1. ordered Hg0.6Zn0.2Cd0.2Se0.2Te0.8 [Cm], (010)-plane biaxial strain: +1.6%: GGA-PBE strain energy 3.370 meV atom⁻¹, direction-averaged in-plane stress σip (positive for tension) 1.027 GPa
2. AsNb3P2 [Cm], Cm ordering, 25% unlike pairs: LAK (remark: doubtful: it includes the strain energy of another functional's geometry) energy relative to the Cm ordering with 42% unlike pairs -4.424 meV atom⁻¹
3. smithsonite (CO3Zn) [R-3c], (0001)-plane biaxial strain: -0.8%: GGA-PBEsol volume 9.2 Å3/atom [observed: unstrained CO3Zn (R-3c): volume 9.39 Å³/atom (diffraction)]
4. grattarolaite (Fe3PO7) [R3m], -2.25% biaxial strain in the (0001) plane, other dimensions held: GGA-PBEsol (remark: not the ground state) mean NN distance 1.722 Å, smallest first-neighbour distance of phosphorus 1.529 Å, distance from phosphorus to the furthest atom in its first coordination sphere 1.566 Å
5. In3O6Sc [R3], (0001)-plane biaxial strain: -3%: GGA-PBE volume 12.6 Å3/atom
6. O5WZr [I4mm]: PET-OMat-S (machine-learned potential) (remark: without LO-TO splitting) highest-frequency Γ mode without LO–TO splitting 977 cm⁻¹
7. ordered Sc0.5In0.5N [P4/mmm]: PW91 K0 179 GPa
8. ordered Ge0.25Si0.75O2 [C2], ε_[010] = -0.5%, uniaxial: HSE06@PBE calculated Eg^dir 6.743 eV